Simulation summary

1. Pd₂As [P6̄2m]: DFT (r2SCAN) unit-cell parameter a 6.683 Å, lattice parameter c 3.645 Å, mass density 10.17 g/cc, average nearest-neighbor distance ⟨dNN⟩ 2.537 Å, min. internuclear distance 2.483 Å; vs measured: a = 6.65, c = 3.583 Å (X-ray diffraction), density 10.33 g/cm³ (β, Fe2P type (C22), directly measured density)
2. ZrSnSe₄ [P3̄m1]: PBE+D3(BJ) unit-cell parameter a 3.786 Å, lattice parameter c 12.10 Å
3. rock-salt ScN [Fm3̄m], Sn incorporated on the Sc sublattice, substituted fraction x = 1/16: DFT-PBEsol unit-cell parameter a 4.477 Å, doped-site bond distance d_avg, averaged over the 6 nearest neighbours 2.240 Å, atomic volume change ΔΩ/Ω0 0.296 %
4. θ-CuGa2 [P4/mmm], under -0.75% of biaxial strain in the (001) plane: DFT-PBEsol unit-cell parameter a 2.788 Å, lattice parameter c 5.787 Å; vs measured: unstrained CuGa2 (θ, tetragonal, P4/mmm): a = 2.83, c = 5.839 Å
5. GaInN₂ [P3m1]: DFT (r2SCAN) unit-cell parameter a 3.359 Å, lattice parameter c 5.505 Å, mass density 6.561 g/cc, average nearest-neighbor distance ⟨dNN⟩ 1.994 Å, mean bond length at the In site for 4-fold coordination 2.123 Å
6. Al2AsSb [Cm]: DFT-PBE unit-cell parameter a 21.97 Å, unit cell dimension b 4.230 Å, lattice parameter c 7.319 Å, lattice angle β of the conventional cell 109.4 °
7. Li₃GaAl₂O₆ [C2/m]: DFT-PBEsol unit-cell parameter a 9.656 Å, unit cell dimension b 2.839 Å, lattice parameter c 8.122 Å, mass density 3.998 g/cc, average nearest-neighbor distance ⟨dNN⟩ 1.966 Å, lattice angle β of the conventional cell 116.2 °
8. InGa₃As₂Sb₂ [P3m1], ε_biaxial = +1.6%, strain plane (0001): DFT-PBE unit-cell parameter a 4.360 Å, lattice parameter c 14.14 Å
9. Mg2SnSiN4 [I-4], C substituting for N, 1 in 16: DFT-PBE unit-cell parameter a 4.753 Å, lattice parameter c 8.934 Å, average distance from the impurity site to its closest neighbour 1.854 Å, atomic volume change ΔΩ/Ω0 1.115 %
10. wurtzite AlSb [P6₃mc]: DFT (r2SCAN) unit-cell parameter a 4.358 Å, lattice parameter c 7.184 Å, mass density 4.180 g/cc, average nearest-neighbor distance ⟨dNN⟩ 2.675 Å, min. internuclear distance 2.675 Å; vs measured: AlSb (cubic, F-43m): density 4.26 g/cm³ (298 K)
11. IrPtGeSi [Pmc2₁]: DFT-PBEsol unit-cell parameter a 3.617 Å, unit cell dimension b 6.083 Å, lattice parameter c 5.493 Å, mass density 13.41 g/cc, average nearest-neighbor distance ⟨dNN⟩ 2.424 Å, min. internuclear distance 2.392 Å
12. Mo4S3Se4Te [P3m1]: PBE+D3(BJ) unit-cell parameter a 3.256 Å, lattice parameter c 25.18 Å
13. TaSiC2 [P63mc], B substituting for Si, 1 in 8: DFT-PBE unit-cell parameter a 3.218 Å, lattice parameter c 10.91 Å, doped-site bond distance d_avg, averaged over the 4 nearest neighbours 1.791 Å, atomic volume change ΔΩ/Ω0 -1.960 %
14. lonsdaleite (C): DFT-PBEsol unit-cell parameter a 2.501 Å, lattice parameter c 4.164 Å, mass density 3.537 g/cc, average nearest-neighbor distance ⟨dNN⟩ 1.536 Å, minimum interatomic distance excluding H atoms 1.536 Å; vs measured: a = 2.49, c = 4.144 Å (diffraction); C (hexagonal diamond (lonsdaleite, 2H), P63/mmc): density 3.52 g/cm³ (theoretical density from lattice constants)
15. ZrTiPd₂Si₄ [Pm]: DFT-PBEsol unit-cell parameter a 4.842 Å, unit cell dimension b 3.736 Å, lattice parameter c 6.727 Å
16. orthorhombic LiInSe₂: DFT-PBE unit-cell parameter a 7.326 Å, unit cell dimension b 8.556 Å, lattice parameter c 6.924 Å; vs measured: a = 7.195 Å (powder X-ray diffraction, on the paper's own axes)